DFT results

We ran PET-OMAD-S (machine-learned potential) on GaBP2 in R3m and found that its bulk modulus is 108 GPa. We ran PBE+D3(BJ) on MgGeN2 in P3m1 (-1.5% biaxial strain in the (0001) plane) and found that its lowest optical phonon at the zone centre (negative if imaginary) is 150.1 cm⁻¹. When NiFe in Pm-3m is calculated with GGA-PBE, the density of states within about 0.2 eV of the Fermi level is 1.603 states/eV per atom, the mean Fermi velocity is 2.640 10⁵ m/s, the spin polarisation near the Fermi level is -79.18 %, the largest spin moment on one atom is 2.809 μB and the energy relative to the P4/mmm structure is 146.9 meV/atom. When Fe0.5Ni0.5 (alloy, Fm-3m) is measured, the ordered moment is 2.6 μB (for Fe, neutron diffraction and magnetometry). We ran LDA on orthorhombic HfFe$_{6}$Ga$_{6}$ in Immm ((001)-plane biaxial strain: +1.5%) and found that its longest distance from Fe to its first shell of neighbours is 2.572 Å and its strain normal to the (001) plane is -0.922 %. When tetragonal Na$_{3}$V$_{6}$N$_{11}$ in P4bm (uniaxial strain ε = -3% along [100]) is calculated with r2SCAN+D3(BJ), the electron effective mass is 1.96 m_e. When Mo2Se3Te in Imm2 (-1.5% biaxial strain in the (010) plane) is calculated with rev-vdW-DF2, the volume is 21.3 Å³/atom. We ran GW (G0W0 from PBE) on monoclinic Pb$_{2}$LaTaO$_{6}$ in C2/m and found that its calculated band gap is 2.45 eV. When trigonal SnSeTe in P3m1 (uniaxial strain ε = -1.5% along [1$\bar{1}$00]) is calculated with PBE+D3(BJ), the density of states within about 0.2 eV of the Fermi level is 0.505 states/eV per atom, the mean Fermi velocity is 6.741 10⁵ m/s, the energy relative to the unstrained cell is 0.892 meV/atom and the uniaxial stress, positive in tension is -0.677 GPa. When a sheet of InAl2GaSe6 (+3.6% biaxial strain in its plane) is calculated with optB88-vdW (remark: doubtful), the ionization potential is 6.25 eV. We ran GGA-PBE on BiMnO3 in R3 (remark: not the ground state) and found that its magnetic moment is 0.20 μB/atom. Experimentally, BiMnO3 (phase not stated) has a saturation moment per atom of 0.72 μB (bulk, low temperature, per perovskite unit cell). When tetragonal TiO$_{2}$ (titanium dioxide) in P4$_{2}$nm is calculated with MACE-MPA-0 (machine-learned potential), the volume is 10.7 Å³/atom. Measurements on TiO2 (P42/mnm) find a volume of 10.39 Å³/atom (300 K, diffraction). We ran GGA-PBE on cubic ZrGe (zirconium monogermanide) in Fm$\bar{3}$m and found that its elastic constant C44 is 23.27 GPa, its Poisson's ratio (Hill average) is 0.315, its longitudinal speed of sound in a polycrystal is 5.117 km/s, its transverse speed of sound in a polycrystal is 2.660 km/s and its elastic Debye temperature is 322.7 K. When cubic TiMo in Pm$\bar{3}$m is calculated with EAM (force field), the elastic Debye temperature is 448.1 K. We ran GFN1-xTB (tight binding) on an ultrathin sheet of ZrSe$_{2}$ (zirconium diselenide) (uniaxial strain of +6% in the sheet plane, transverse to the shortest primitive vector, no Poisson relaxation) (remark: without LO-TO splitting) and found that its highest zone-center phonon is 191 cm-1. We ran LDA on orthorhombic Sn$_{2}$F$_{3}$I in Cmcm (+1% strain along the [100] axis, no transverse cell relaxation) and found that its hole mass (harmonic mean over directions) is 0.577 m_e, its energy relative to the unstrained cell is 0.610 meV/atom and its uniaxial stress, positive in tension is 0.919 GPa. When monoclinic MgZn$_{2}$O$_{3}$ in Cm (Cm-type order, 39% pairs of dissimilar atoms) is calculated with GGA-PBEsol, the energy relative to the Cm order with 50% unlike pairs is 1.421 meV/atom. We ran EAM (force field) on Pt in Fm-3m and found that its shear modulus (Hill average) is 62.11 GPa, its Young's modulus (Hill average) is 173.5 GPa, its elastic constant C11 is 341.8 GPa, its elastic constant C12 is 250.0 GPa and its elastic constant C44 is 76.06 GPa. Experimentally, it has a shear modulus of 61 GPa (fcc, commercial purity), a Young's modulus of 170 GPa (fcc, 293 K), a C11 of 346.7 GPa (fcc, 298 K), a C12 of 245.8 GPa (single crystal, 300 K, inelastic X-ray scattering) and a C44 of 76.5 GPa (fcc). When cooperite (platinum(II) sulfide) ((100)-plane biaxial strain: +3%) is calculated with MACE-MPA-0 (machine-learned potential), the lowest optical phonon at the zone centre (negative if imaginary) is 88.18 cm⁻¹. When hexagonal TaTiN$_{2}$ in P$\bar{6}$ ((0001)-plane biaxial strain: -1.5%) is calculated with GGA-PBEsol, the density of states within about 0.4 eV of the Fermi level is 0.332 states/eV per atom, the energy relative to the unstrained cell is 9.822 meV/atom and the mean in-plane stress, positive in tension is -9.847 GPa. We ran GGA-PBEsol on hexagonal ZrW$_{3}$C$_{2}$ in P6$_{3}$/mmc and found that its formation energy is 0.11 eV/atom. When trigonal LuYO$_{3}$ in P3m1 (uniaxial strain ε = -0.5% along [11$\bar{2}$0]) is calculated with AM05, the energy relative to the unstrained cell is 0.065 meV/atom and the uniaxial stress, positive in tension is -0.309 GPa. When orthorhombic NiCo$_{2}$B in Pnma is calculated with MACE-MPA-0 (machine-learned potential), the lowest optical phonon at the zone centre (negative if imaginary) is 118.5 cm⁻¹. We ran RPBE on cubic MnRhNiGe in F$\bar{4}$3m (using the MnRhNiSn cell parameters) and found that its magnetic moment is 1.19 μB/atom. When monoclinic InGa$_{3}$Al$_{2}$N$_{6}$ in Cm ((001)-plane biaxial strain: +1%) is calculated with GGA-PBEsol (remark: doubtful), the hole mass (harmonic mean over directions) is 0.586 m_e. When hexagonal W$_{3}$MoSe$_{8}$ in P$\bar{6}$m2 is calculated with PBE+D3(BJ), the hole mass (harmonic mean over directions) is 0.872 m_e. When trigonal ZnHg$_{2}$STe$_{2}$ in P3m1 is calculated with GGA-PBEsol, the formation energy is -0.25 eV/atom. When GeSi3C6 in Cm (+2% biaxial strain in the (001) plane) is calculated with AM05, the density of states within about 0.2 eV of the Fermi level is 0.154 states/eV per atom. When hexagonal Mg$_{4}$As$_{2}$S in P$\bar{6}$m2 is calculated with revPBE+D3(BJ), the volume is 25.8 Å³/atom. We ran revPBE on hexagonal TiRh in P$\bar{6}$m2 and found that its density of states within about 0.2 eV of the Fermi level is 1.431 states/eV per atom and its mean Fermi velocity is 2.460 10⁵ m/s. When monoclinic Sn$_{3}$Ge$_{2}$Si in Cm (uniaxial strain ε = -1.2% along [100]) is calculated with GFN1-xTB (tight binding), the volume is 27.7 Å³/atom. When In3GaTeSe3 in P3m1 is calculated with PET-OMat-S+D3(BJ) (machine-learned potential), the formation energy is -0.44 eV/atom. We ran GGA-PBEsol on tetragonal LuBiGa$_{2}$O$_{6}$ in P4/mmm and found that its shear modulus (Hill average) is 99.43 GPa, its Young's modulus (Hill average) is 255.3 GPa, its elastic constant C11 is 335.9 GPa, its elastic constant C12 is 130.9 GPa and its elastic constant C13 is 125.5 GPa.